With MACE-MPA-0 (machine-learned potential), we obtain for Ta2SiGe [Pmmm, no. 47] a volume of 16.3 Å³/atom. With PBE, we obtain for AgReS4 [Fd-3m, no. 227] a density of 4.386 g/cm³, a mean distance to the nearest neighbour of 2.216 Å, a lattice constant a of 10.86 Å and a mean distance from the Ag site to its 12 nearest neighbours of 3.877 Å. With LDA, we obtain for NbW2MoSi8 [P2/m, no. 10] ((010) plane strained biaxially by +0.5%) a longest distance from Mo to its first shell of neighbours of 2.638 Å and a strain normal to the (010) plane of -0.369 %. Calculations on TiSi2O6 [C2, no. 5] with PBE yield a theoretical smallest direct gap of 4.140 eV. With r2SCAN, we obtain for Ba2AlSbO6 [P4/mmm, no. 123] a formation energy of -2.65 eV/atom. Calculations on CoFe [R-3m, no. 166] with PBEsol (remark: doubtful) yield a density of states within about 0.2 eV of the Fermi level of 1.266 states/eV per atom and a spin polarisation near the Fermi level of -33.68 %. Calculations on Pd2InSb [Pmma] (+1% biaxial strain in the (010) plane) with PBEsol yield a density of states within about 0.2 eV of the Fermi level of 0.480 states/eV per atom. With rev-vdW-DF2, we obtain for TiReS4 [P-6m2, no. 187] (constrained to the WReS4 lattice) a theoretical band gap of 0.00 eV. Calculations on TiAs [F-43m, no. 216] with PET-OMat-S (machine-learned potential) yield an energy relative to the P63/mmc structure of 645.7 meV/atom. With PBE0@PBE, we obtain for Si3GeN4SeO [P1, no. 1] ((100) biaxial strain, ε∥ = +1.5%, ε⊥ = 0) a theoretical band gap of 5.59 eV. Calculations on NbW3 [Pm-3m, no. 221] (constrained to the NbZn3 lattice) with LDA yield a density of states within about 0.2 eV of the Fermi level of 1.232 states/eV per atom and a mean Fermi velocity of 4.246 10⁵ m/s. With WC, we obtain for B1 BeTe a volume of 18.9 Å³/atom. With LDA, we obtain for LiCrNbO4 [Imma, no. 74] a density of 5.018 g/cm³, a mean distance to the nearest neighbour of 1.939 Å, a lattice constant a of 5.890 Å, a lattice constant b of 5.927 Å, a lattice constant c of 8.184 Å and a mean distance from the Cr site to its 6 nearest neighbours of 1.975 Å. With SCAN, we obtain for PtNi2GeSi2 [Pm, no. 6] (constrained to the CoNi2GeSi2 lattice) a density of states within about 0.4 eV of the Fermi level of 0.242 states/eV per atom. Calculations on In2ScAlN4 [Cm, no. 8] with RPBE yield a theoretical smallest direct gap of 1.185 eV. Experimentally, Ru2Si3 (Pbcn) has a = 10.991, b = 8.905, c = 5.495 Å (diffraction, on the paper's own axes) and a density of 6.96 g/cm³ (orthorhombic Ru2Ge3 type, X-ray density). With PBEsol, we obtain for orthorhombic Ru2Si3 a lattice constant a of 11.04 Å, a lattice constant b of 8.951 Å, a lattice constant c of 5.524 Å, a density of 6.970 g/cm³, a mean distance to the nearest neighbour of 2.345 Å and a shortest distance from Si to its first shell of neighbours of 2.315 Å. Calculations on SrWO3 [Pm-3m] with r2SCAN yield a density of states within about 0.2 eV of the Fermi level of 0.326 states/eV per atom, a shear modulus (Hill average) of 83.62 GPa, a Young's modulus (Hill average) of 221.7 GPa, an elastic constant C11 of 411.8 GPa, an elastic constant C12 of 111.8 GPa and an elastic constant C44 of 55.35 GPa. Calculations on BiSbTe3 [R3m, no. 160] with HSE06 yield a theoretical band gap of 0.37 eV. Calculations on TaSi7C8 [R3m] (+2.4% uniaxial strain along [0001]) with PBE yield an energy relative to the unstrained cell of 9.024 meV/atom and a uniaxial stress, positive in tension of 10.94 GPa. As measured, Ag3In (alloy, P63/mmc) has a Young's modulus of 82.3 GPa (303 K, nanoindentation). Calculations on α′-Ag3In [Pm-3m] with PET-OMat-S (machine-learned potential) yield a shear modulus (Hill average) of 12.17 GPa, a Young's modulus (Hill average) of 34.67 GPa, an elastic constant C11 of 78.27 GPa, an elastic constant C12 of 75.24 GPa, an elastic constant C44 of 33.65 GPa and a Poisson's ratio (Hill average) of 0.424. With PBEsol, we obtain for PbBi2TiO6 [Pmm2, no. 25] a formation energy of -1.66 eV/atom. With PET-OMat-S (machine-learned potential), we obtain for Ga3Sb3N4As2 [Cm, no. 8] a volume of 18.6 Å³/atom. Calculations on InAlN2 [Pmn2_1, no. 31] (constrained to the GaAlN2 lattice) with PBEsol yield a lowest optical phonon at the zone centre (negative if imaginary) of 85.21 cm⁻¹. Calculations on LiFeC2O6 [R32, no. 155] (uniaxial strain ε = -0.75% along [0001]) with PBE+U yield a magnetic moment of 0.50 μB/atom. With optB88-vdW, we obtain for InAlP2 [P3m1] (remark: doubtful: it includes the strain energy of another functional's geometry) a formation energy of -0.45 eV/atom. Calculations on B2NSb [P3m1, no. 156] with rev-vdW-DF2 yield a volume of 12.4 Å³/atom. Calculations on AlPt2 [I4/mmm, no. 139] with PBEsol yield a density of states within about 0.2 eV of the Fermi level of 0.372 states/eV per atom. With HSE06, we obtain for Pb2ZrRuO6 [R3m, no. 160] (pressure: 8 GPa) a largest spin moment on one atom of 1.154 μB. As measured, AlSb (F-43m) has a volume of 28.86 Å³/atom (diffraction). With PBE+D3(BJ), we obtain for AlSb a volume of 29.0 Å³/atom. With PET-OMat-S (machine-learned potential), we obtain for ScNbO4 [Pmn2_1, no. 31] (uniaxial strain ε = -2% along [001]) a volume of 11.9 Å³/atom. With AM05, we obtain for Pb2ZrTiO6 [P4/mmm, no. 123] (Cmmm starting structure) (remark: doubtful: it includes the strain energy of another functional's geometry) a formation energy of -2.51 eV/atom. Calculations on Y3CF5 [P-62m, no. 189] (pressure: 2 GPa) with r2SCAN yield a lattice constant a of 6.487 Å, a lattice constant c of 3.467 Å, a density of 4.913 g/cm³, a mean distance to the nearest neighbour of 2.272 Å, a shortest distance from Y to its first shell of neighbours of 2.213 Å and a longest distance from Y to its first shell of neighbours of 2.284 Å.